Simulation summary

crystal	space group	system	functional	remark	result	experiment
CsLaS2	R-3m	-	DFT (r2SCAN)	-	formation energy from the elements -2.18 eV/atom	-
Sr3MgSi2O8	C2/c	(310) surface	DFT (r2SCAN)	-	ionization potential (IP) 6.03 eV	-
BiGeISe2	C2/m	(201) surface plane	r²SCAN+D4	-	surface formation energy 0.18 J/m2	-
O24Rb2Si4Sr3Te4	R-3	-	r²SCAN+rVV10	-	bulk modulus B 105 GPa	-
Al5As3S3	P3m1	-	r²SCAN+rVV10	-	formation energy from the elements -0.77 eV/atom	-
Fe18CoGa4Te4	P4/mmm	-	DFT (r2SCAN)	-	mass per unit volume 7.58 g/cm^3; energy relative to competing phases 125 meV/atom; energy of cohesion 4.07 eV/atom; D(E_F) 0.42 per eV per atom	-
GaNiPr	P4/nmm	hydrogen interstitial (H_i)	DFT (r2SCAN)	4f moments left out	change in total magnetization of the cell upon insertion of one H atom 0.00 μB	-
KCoGa6	P4/mmm	-	r²SCAN+rVV10	-	calculated band gap 0.00 eV	-
C5La2Nb3	Pmmn	-	DFT (r2SCAN)	-	mean atomic volume 15.3 Å³ per atom	-
CaGeSc	I4/mmm	-	DFT (r2SCAN)	-	mean atomic volume 24.7 Å³ per atom	-
ZrPd2Pt	Cmcm	(110) surface	DFT (r2SCAN)	-	surface formation energy 1.96 J/m2	-
Al2GaN3	I-4m2	-	DFT (r2SCAN)	-	mean atomic volume 10.7 Å³ per atom	-
dilithium acetylide	Cmce	-	the study of doping limits (r²SCAN, against HSE06's band edges)	-	p-type doping limit relative to the valence band maximum 3.46 eV; n-type doping limit (E_CBM − E_F) -0.82 eV	-
Be4N4Zr	Pnma	-	DFT (r2SCAN)	-	formation energy from the elements -1.24 eV/atom	-
Hf3Cu4Sn4	P-43m	-	DFT (r2SCAN)	-	formation energy from the elements -0.23 eV/atom	-
calcite calcium carbonate	-	-	DFT (r2SCAN)	-	shear modulus G 34 GPa; elastic modulus (E) 89 GPa	shear modulus 32 GPa (295 K, Voigt-Reuss-Hill average of measured elastic constants), Young's modulus 84 GPa (calcite, polycrystal, quasi-isotropic average)
CdLi2Se4Si	P-42_1m	-	hybrid DFT (HSE06)	-	calculated band gap 3.01 eV	-
Hf4Sc18Zn41	P3	-	DFT (r2SCAN)	-	formation energy from the elements -0.36 eV/atom	-
BiCuS	P1	-	hybrid DFT (HSE06)	-	calculated minimum direct band gap 0.20 eV; calculated band-gap energy (incl. SOC) 0.00 eV	-
Cu2ISe16Ti8	R3m	-	r²SCAN+rVV10	-	mean atomic volume 25.3 Å³ per atom	-
Ba12Cu10O39Zr11	P-42m	-	DFT (r2SCAN)	-	magnetic moment 0.00 μB per atom	-
Pt3Ta	Pmmn	(010) surface plane	DFT (r2SCAN)	-	workfunction 5.08 eV	-
Bi2NZr2	P-3m1	-	DFT (r2SCAN)	-	mass per unit volume 9.06 g/cm^3; energy relative to competing phases 70 meV/atom; energy of cohesion 5.07 eV/atom; D(E_F) 0.49 per eV per atom	-
Ge11O48RuSi12	C2	(110) surface plane	DFT (r2SCAN)	may be polar	surface formation energy 1.21 J/m2	-